Sn2CuBi2Pd3 [Pmm2] was studied in r²SCAN, where its volume per atom equals 21.3 Å^3/atom.
NiCoSi4 [R-3m] (+3% biaxial strain in the (0001) plane) was studied in GFN1-xTB (tight binding), where its volume per atom equals 14.7 Å^3/atom.
Within GGA-PBEsol, mercury telluride [P63mc] is found to have a lowest optical-branch frequency at the BZ center (negative for an imaginary mode) of 17.02 1/cm.
GaInP2 [Pmn21] (-2.25% biaxial strain in the (001) plane, other dimensions held) was studied in HSE06@PBE, where its calculated minimum vertical band gap equals 1.829 eV. As measured, unstrained Ga0.5In0.5P (alloy, F-43m) has a band gap of 1.9 eV (298 K, direct, random alloy (disordered Ga/In)).
Within GGA-PBEsol, CaSnO3 [R-3] (-0.5% uniaxial strain along [0001]) (remark: without LO-TO splitting) is found to have a highest phonon wavenumber at q = 0 (without LO–TO splitting) of 602 1/cm.
Within HSE, Al2S2Se [P-3m1] is found to have a calculated bandgap energy of 1.30 eV.
Within r²SCAN, stannite CZTSe (+2.4% biaxial strain in the (001) plane) is found to have a strain energy of 5.717 meV/atom and a mean biaxial stress (tension positive) of 1.645 GPa.
ZnPtSeTe [P4/mmm] was studied in SCAN (remark: doubtful: it includes the strain energy of another functional's geometry), where its formation energy equals -0.28 eV per atom.
rocksalt rubidium chloride [Fm-3m] was studied in GW (G0W0@LDA), where its calculated minimum vertical band gap equals 7.746 eV. Experimentally, it has a band gap of 8.3 eV.
HfO2 [P42/nmc] (-1% biaxial strain in the (110) plane) was studied in HSE06@PBE, where its calculated minimum vertical band gap equals 6.531 eV. Experiment gives unstrained HfO2 (monoclinic, P21/c) a smallest direct gap of 5.61 eV (powder, 300 K, diffuse reflectance).
Within GGA-PBE, PdRb2C2 [P-3m1] (+1.5% biaxial strain in the (0001) plane) is found to have an a-axis length of 5.538 Å, a lattice parameter c of 5.290 Å, a volumetric mass density of 3.562 g/cc, a mean NN distance of 2.208 Å, a shortest C–neighbor distance in the first coordination shell of 1.274 Å and a longest C–X distance (X = first-shell neighbor) of 1.274 Å. When unstrained PdRb2C2 (P-3m1) is measured, a = 5.323, c = 5.299 Å (4 K, neutron powder diffraction).
Cu3BiS3 [P212121] (-2.4% biaxial strain in the (100) plane) was studied in PET-OMAD-S+D3(BJ) (machine-learned potential), where its volume per atom equals 16.6 Å^3/atom. Experimentally, unstrained Cu3BiS3 (P212121) has a volume of 19.26 Å³/atom (diffraction).